Computed values

Crystal & Symmetry & System & Method & Remark & V/N [Å^3/atom] & experimental value \\
\hline
tetradymite-type Sb$_{2}$SeTe$_{2}$ & - & - & PBE+D3(BJ) & - & 29.7 & volume 30.32 Å³/atom (302 K, diffraction) \\
TaC & P-62m & - & r2SCAN & - & 12.1 & TaC (Fm-3m): volume 11.04 Å³/atom (diffraction) \\
Ti3Pt3GeSi2 & P-62m & +1% biaxial strain in the (0001) plane & PET-OMat-S (machine-learned potential) & - & 15.5 & - \\
KLaO$_{6}$Sn$_{2}$ & I$\bar{4}$2m, No. 121 & under biaxial strain of -1.5% in the (001) plane & PBEsol+D3 & - & 13.1 & - \\
WMoS4 & R3m & +0.75% biaxial strain in the (0001) plane & GFN1-xTB (tight binding) & doubtful: it relaxed to a cell whose proportions differ from the given one's by over 8% & 17.4 & - \\
ordered W$_{0.5}$Mo$_{0.5}$Se$_{2}$ & P$\bar{3}$m1, No. 164 & under biaxial strain of +3% in the (0001) plane & GFN1-xTB (tight binding) & - & 20.3 & - \\
As$_{5}$PV$_{6}$ & P$\bar{6}$2m, No. 189 & under 1.5 GPa pressure & PBEsol & - & 14.2 & - \\
In & I4$_{1}$/amd, No. 141 & - & PET-OMat-S (machine-learned potential) & - & 28.6 & In (I4/mmm): volume 25.49 Å³/atom (diffraction) \\